{"compound": "rock-salt PbTe(110) surface", "system": "d_slab = 9.3 Å", "method": "r2SCAN meta-GGA", "electron affinity (EA) [eV]": 3.8, "measured": "PbTe (Fm-3m): electron affinity 4.6 eV (photoemission)"}
{"compound": "GaN", "space_group": "I4̄m2, No. 119", "system": "O substituting for N, -2.4% biaxial strain in the (001) plane, 1/16 doping", "method": "PBE+D3", "theoretical widest DOS gap near the Fermi level EF [eV]": 1.550, "theoretical HOMO-LUMO energy gap ΔEHL [eV]": 0.000, "measured": "undoped GaN (P63mc): band gap 3.4 eV (bulk)"}
{"compound": "NaCl-type YSb(110) surface", "system": "d_slab = 13.0 Å", "method": "PET-OMat-S (machine-learned potential)", "γ_surf [J/m²]": 1.0}
{"compound": "NaH₃SO₅", "space_group": "Cc, No. 9", "method": "r2SCAN meta-GGA", "theoretical widest DOS gap near the Fermi level EF [eV]": 6.289, "theoretical HOMO-LUMO energy gap ΔEHL [eV]": 6.289}
{"compound": "Cs2NaScF6", "space_group": "Fm-3m", "system": "(110) surface, 6.1 Å film", "method": "DFT-LDA", "E_vac − E_VBM [eV]": 8.0}
{"compound": "W₂SSe₃", "space_group": "P3̄m1, No. 164", "system": "neutral vacancy on the W sublattice (next to 6 Se), 36-atom cell, μi = μi(pure element)", "method": "MACE-MPA-0 (machine-learned potential)", "remark": "doubtful: it includes the strain energy of another functional's geometry", "E_f [eV]": 3.1}
{"compound": "VNbO4", "space_group": "Imm2", "method": "PET-OMat-S (machine-learned potential)", "remark": "without LO-TO splitting", "highest phonon wavenumber at q = 0 (without LO–TO splitting) [cm⁻¹]": 861}
{"compound": "PtNi₅(100) surface", "space_group": "C2/m, No. 12", "system": "d_slab = 6.1 Å", "method": "GGA-PBEsol", "net spin moment [μB per atom]": 0.7}
{"compound": "CaGa₂As₂(112̄0) surface", "space_group": "R3̄m, No. 166", "system": "d_slab = 8.1 Å", "method": "r2SCAN meta-GGA", "remark": "doubtful: it includes the strain energy of another functional's geometry", "γ_surf [J/m²]": 0.8}
{"compound": "WHfO4", "space_group": "Pmmm", "system": "Nb substituting for Hf (site 2 of 2), 1 in 6", "method": "GGA-PBEsol", "remark": "doubtful: the cells may differ in a second way, such as a distortion that only some of them made, so their differences needn't come from the stated change", "D(E) averaged from about 0.4 eV below to about 0.4 eV above EF [states/eV per atom]": 0.478}
{"compound": "W₂MoSi₆(001) surface", "space_group": "C222, No. 21", "system": "d_slab = 19.8 Å", "method": "GGA-PBEsol", "electron work function [eV]": 4.3}
{"compound": "cubic BaSnO3", "space_group": "Pm-3m", "system": "Au substituting for Ba, 12.5% Au", "method": "r2SCAN meta-GGA", "net magnetic moment of the simulation cell (spin only) [Bohr magnetons]": 0.999, "maximum local spin moment [Bohr magnetons]": 0.478}
{"compound": "La₃YO₄I₄", "space_group": "I4mm, No. 107", "method": "SevenNet-l3i5+D3(BJ) (machine-learned potential)", "bulk modulus K [GPa]": 31}
{"compound": "Al₂AsSb", "space_group": "R3m, No. 160", "system": "neutral As-on-Sb antisite, 28-atom supercell", "method": "HSE06@PBE", "theoretical widest DOS gap near the Fermi level EF [eV]": 1.093, "theoretical HOMO-LUMO energy gap ΔEHL [eV]": 1.093}
{"compound": "GeSSe", "space_group": "P3m1, No. 156", "system": "Sb substituting for Ge, on 1 of 9 sublattice sites", "method": "PET-OMAD-S+D3(BJ) (machine-learned potential)", "substitution energy E_sub [eV]": 0.3}
{"compound": "Pb₂Bi₂Te₅", "space_group": "P3̄m1, No. 164", "system": "In substituting for Pb, on 1 of 8 sublattice sites", "method": "GGA-PBE", "remark": "doubtful: it includes the strain energy of another functional's geometry", "substitution energy E_sub [eV]": 0.2}
{"compound": "PtNi₃Si₄", "space_group": "R3, No. 146", "system": "Al substituting for Si (next to 6 Ni, 1 Pt and 6 Si), 12.5% Al substitution", "method": "GGA-PBE", "D(E) averaged from about 0.4 eV below to about 0.4 eV above EF [states/eV per atom]": 0.359}
{"compound": "MgHgSe₂", "space_group": "P3m1, No. 156", "method": "r2SCAN meta-GGA", "lattice parameter a [Å]": 4.301, "lattice parameter c [Å]": 6.972}
{"compound": "CoAg", "space_group": "P-6m2", "method": "PET-OMat-S (machine-learned potential)", "bulk modulus K [GPa]": 125}
{"compound": "hexagonal YSi₂", "method": "r2SCAN meta-GGA", "lattice parameter a [Å]": 4.063, "lattice parameter c [Å]": 4.001, "measured": "a = 3.83, c = 4.14 Å (diffraction)"}
{"compound": "MgO", "system": "(110) film, film thickness ~7 Å", "method": "HSE06@PBE", "electron affinity (EA) [eV]": 2.4}
{"compound": "Ge", "space_group": "I4₁/amd, No. 141", "system": "at a (001) biaxial strain of +0.5%", "method": "GGA-PBEsol", "lattice parameter a [Å]": 4.042, "lattice parameter c [Å]": 5.664}
{"compound": "Na₃AgO", "space_group": "R3̄m, No. 166", "system": "Cu substituting for Ag, on 1 of 7 sublattice sites", "method": "GGA-PBEsol", "lattice parameter a [Å]": 6.494, "lattice parameter c [Å]": 7.950, "mean distance between the dopant and its 12 nearest neighbours [Å]": 3.233, "per-atom volume change ΔV/V0 [%]": -0.402}
{"compound": "TiSiN₂O(010) surface", "space_group": "Cc, No. 9", "system": "d_slab = 11.6 Å", "method": "HSEsol", "theoretical energy gap [eV]": 3.1}